First-principles data

MACE-MPA-0 (machine-learned potential) predicts that InGa₆P₇ [Imm2, orthorhombic] has a volume of 21.7 Å³ per atom.
LDA predicts that ZrAuZn4 [P6/mmm] (+1.6% biaxial strain in the (11-20) plane) has a density of states within about 0.2 eV of the Fermi level of 0.420 states/eV per atom.
SevenNet-0+D3(BJ) (machine-learned potential) predicts that TaAs [I4₁md, tetragonal] (+1.5% uniaxial deformation along [001]) (remark: without LO-TO splitting) has a highest zone-center phonon frequency of 227 cm⁻¹. Experiment gives unstrained TaAs (non-centrosymmetric body-centred tetragonal, I41md) a highest zone-centre phonon of 260.9 cm⁻¹ (single crystal, 300 K, polarized Raman scattering).
HSE06 predicts that NiCu₂Sn₂ [P-6m2, hexagonal] (at the lattice parameters of PdCu₂Sn₂) has a computed band gap of 0.00 eV.